{"compound": "SrMn2Ge2", "space_group": "I4/mmm", "system": "Ge-site In (InGe), 1-in-10 replacement", "method": "DFT-r2SCAN", "a-axis lattice constant [angstrom]": 4.361, "c lattice constant [angstrom]": 11.24, "average distance from the dopant site to its 4 nearest neighbors [angstrom]": 2.719, "volume change per atom [%]": 2.200}
{"compound": "scheelite-type ErCrO4", "method": "DFT-r2SCAN", "atomic volume [Å³ per atom]": 11.6, "lab value": "ErCrO4 (I41/amd): volume 12.89 Å³/atom (diffraction)"}